Within HSE06@PBE, GaAl2AsSb2 [#8] is found to have a calculated widest band gap in the vicinity of the Fermi level of 1.083 eV and a calculated E_gap (HOMO-LUMO) of 1.083 eV.
Within PBE, an As-for-O substitution (3-fold site) in M'-YTaO4 [#13] (sublattice concentration 1/16) is found to have a calculated widest band gap in the vicinity of the Fermi level of 1.151 eV and a calculated E_gap (HOMO-LUMO) of 0.293 eV. In the lab, YTaO4 (P2/c) shows an optical gap of 5.1 eV (at an unstated temperature, from absorption and luminescence, on a powder).
ordered Ga1.5Al0.5O3 [#8] was studied in HSE06@PBE, where its calculated widest band gap in the vicinity of the Fermi level equals 4.184 eV and its calculated E_gap (HOMO-LUMO) equals 4.184 eV. As measured, Ga1.5Al0.5O3 (alloy, monoclinic beta, C2/m) has a band gap of 5.15 eV (film, XPS energy loss onset).
Cu2AlGaO4 [#164] was studied in r2SCAN, where its calculated widest band gap in the vicinity of the Fermi level equals 1.519 eV and its calculated E_gap (HOMO-LUMO) equals 1.519 eV. In the lab, CuAl0.5Ga0.5O2 (alloy, R-3m) shows a band gap of 2.84 eV (optical absorption).
Within PW91, LuBi2O4Cl [#123] is found to have a calculated widest band gap in the vicinity of the Fermi level of 1.142 eV and a calculated E_gap (HOMO-LUMO) of 1.142 eV.
Within PBE, 2H-SiC [P63mc] is found to have a calculated widest band gap in the vicinity of the Fermi level of 2.270 eV and a calculated E_gap (HOMO-LUMO) of 2.270 eV. In the lab, it shows a band gap of 3.2 eV (2H).
InGa2N3 [#119] (at a (001) biaxial strain of +2%, indices referred to the ordered structure's axes) was studied in PBEsol, where its calculated widest band gap in the vicinity of the Fermi level equals 0.644 eV and its calculated E_gap (HOMO-LUMO) equals 0.644 eV.
Neutral Ga on the Al site (site 2 of 3) in ordered Ga0.5Al0.5N [#8] (36-site supercell) was studied in PBE0@PBE, where its calculated widest band gap in the vicinity of the Fermi level equals 4.870 eV and its calculated E_gap (HOMO-LUMO) equals 4.870 eV.
Within r2SCAN, a neutral N vacancy defect (site 5 of 8) in ordered Ge2.5Sn0.5N4 [#6] (28-site supercell) (remark: doubtful) is found to have a calculated widest band gap in the vicinity of the Fermi level of 0.545 eV.
AlBN2 [#6] was studied in LDA, where its calculated widest band gap in the vicinity of the Fermi level equals 1.409 eV and its calculated E_gap (HOMO-LUMO) equals 1.409 eV.
Within LAK, Se substituting for S in NaLi2PS4 [I-4] (1 in 16) is found to have a calculated widest band gap in the vicinity of the Fermi level of 2.783 eV and a calculated E_gap (HOMO-LUMO) of 2.783 eV.
Within PBE, a neutral In vacancy defect in InAl2GaO6 [#146] (40-site supercell) is found to have a calculated widest band gap in the vicinity of the Fermi level of 2.782 eV and a calculated E_gap (HOMO-LUMO) of 0.000 eV.
Within LDA, ordered In0.25Ga0.75S [#156] is found to have a calculated widest band gap in the vicinity of the Fermi level of 0.997 eV and a calculated E_gap (HOMO-LUMO) of 0.997 eV.
Within HSE06, wurtzite ZnSe [#186] ((0001) biaxial strain, ε∥ = +2%) is found to have a calculated widest band gap in the vicinity of the Fermi level of 2.418 eV and a calculated E_gap (HOMO-LUMO) of 2.418 eV. Experimentally, unstrained ZnSe (wurtzite, P63mc) has a band gap of 2.8 eV (300 K, direct).
HfSn3S8 [R-3m] was studied in HSE06, where its calculated widest band gap in the vicinity of the Fermi level equals 1.639 eV and its calculated E_gap (HOMO-LUMO) equals 1.639 eV.
Within PBEsol, a Sb-for-Si substitution in sinoite (Si2N2O) (sublattice concentration 1/12) is found to have a calculated widest band gap in the vicinity of the Fermi level of 2.276 eV and a calculated E_gap (HOMO-LUMO) of 0.396 eV.
orthorhombic CaH2 was studied in PBE+D3(BJ), where its calculated widest band gap in the vicinity of the Fermi level equals 3.022 eV and its calculated E_gap (HOMO-LUMO) equals 3.022 eV.
Within PBEsol0, neutral Li in an interstitial position in Cd5S2SeTe2 [#8] (30-site supercell) is found to have a calculated widest band gap in the vicinity of the Fermi level of 0.644 eV and a calculated E_gap (HOMO-LUMO) of 0.000 eV.
rhombohedral GeTe ((0001) biaxial strain, ε∥ = +1.6%) was studied in PBE, where its calculated widest band gap in the vicinity of the Fermi level equals 0.728 eV and its calculated E_gap (HOMO-LUMO) equals 0.728 eV. Experimentally, unstrained GeTe (R3m) has an optical gap of 0.8 eV (crystalline, approximate absorption edge, probably Burstein-shifted above the true gap).
W3MoSSe7 [P3m1] was studied in LDA, where its calculated widest band gap in the vicinity of the Fermi level equals 0.729 eV and its calculated E_gap (HOMO-LUMO) equals 0.729 eV.
InAl2Sb3 [#156] was studied in r2SCAN+rVV10, where its calculated widest band gap in the vicinity of the Fermi level equals 0.843 eV and its calculated E_gap (HOMO-LUMO) equals 0.843 eV.
Neutral Mo on the W site in ordered W0.5Mo0.5O3 [#99] (32-site supercell) was studied in HSE03, where its calculated widest band gap in the vicinity of the Fermi level equals 0.802 eV and its calculated E_gap (HOMO-LUMO) equals 0.802 eV.
ZnSiO3 [#2] was studied in HSE06@PBE, where its calculated widest band gap in the vicinity of the Fermi level equals 5.111 eV and its calculated E_gap (HOMO-LUMO) equals 5.111 eV.
Within LDA, WMo3Se8 [Pmm2] is found to have a calculated widest band gap in the vicinity of the Fermi level of 0.699 eV and a calculated E_gap (HOMO-LUMO) of 0.699 eV.
Within LDA, a S-for-N substitution in spinel Ge3N4 (sublattice concentration 1/16) is found to have a calculated widest band gap in the vicinity of the Fermi level of 0.524 eV and a calculated E_gap (HOMO-LUMO) of 0.000 eV.
Within LDA, the neutral Sb self-interstitial in Sb2Se2Te [#160] (biaxially strained by +2% in the (0001) plane, cell of 35 atoms) is found to have a calculated widest band gap in the vicinity of the Fermi level of 0.212 eV and a calculated E_gap (HOMO-LUMO) of 0.000 eV.
A neutral Se vacancy defect (site 1 of 2) in Cd3S2Se [#8] (36-site supercell) was studied in HSE03, where its calculated widest band gap in the vicinity of the Fermi level equals 2.312 eV and its calculated E_gap (HOMO-LUMO) equals 2.312 eV.
Within AM05, rhombohedral LaAlO3 [R-3c] is found to have a calculated widest band gap in the vicinity of the Fermi level of 3.955 eV and a calculated E_gap (HOMO-LUMO) of 3.955 eV. Measurements on it find a band gap of 5.6 eV (perovskite).
Within r2SCAN, a neutral W vacancy defect (site 2 of 2) in MgZnW2O8 [#3] (24-site supercell) is found to have a calculated widest band gap in the vicinity of the Fermi level of 2.762 eV and a calculated E_gap (HOMO-LUMO) of 0.485 eV.
Within B3LYP, a Ge-for-Al substitution (site 2 of 2) in InAl2P3 [#156] (sublattice concentration 1/8) is found to have a calculated widest band gap in the vicinity of the Fermi level of 0.752 eV and a calculated E_gap (HOMO-LUMO) of 0.000 eV.
Within PBEsol, a Sc-for-Hf substitution in m-HfO2 (sublattice concentration 1/8) is found to have a calculated widest band gap in the vicinity of the Fermi level of 4.006 eV and a calculated E_gap (HOMO-LUMO) of 0.000 eV. When undoped HfO2 (monoclinic, P21/c) is measured, the band gap is 5.7 eV.
Within r2SCAN, WMo3Te8 [P-6m2] is found to have a calculated widest band gap in the vicinity of the Fermi level of 0.823 eV and a calculated E_gap (HOMO-LUMO) of 0.823 eV.